When alpha-technetium trichloride is calculated with r2SCAN+rVV10, the largest atom-resolved magnetic moment is 0.87 μB, the μ0M is 0.00 T and the energetic preference for ferromagnetism over the lowest-lying alternative ordering is -25 meV per magnetic atom. As measured, RbVCl3 (P63/mmc) has an ordered moment of 2.31 μB (for V, extrapolated to 0 K, by neutron scattering). We ran r2SCAN+U on hexagonal rubidium vanadium chloride (RbVCl3) [P63/mmc, hexagonal] and found that its largest atom-resolved magnetic moment is 2.45 μB, its μ0M is 0.00 T and its energetic preference for ferromagnetism over the lowest-lying alternative ordering is -113 meV per magnetic atom. When MgMn2Pt4Sn [Cmmm] is calculated with DFT (PBE), the largest atom-resolved magnetic moment is 3.77 μB, the μ0M is 0.00 T, the absolute spin polarisation at the Fermi level is 0.0 % and the energetic preference for ferromagnetism over the lowest-lying alternative ordering is -136 meV per magnetic atom. We ran r2SCAN+U on MnW2O4 [I41/amd] and found that its largest atom-resolved magnetic moment is 4.10 μB, its μ0M is 0.00 T and its energetic preference for ferromagnetism over the lowest-lying alternative ordering is -219 meV per magnetic atom.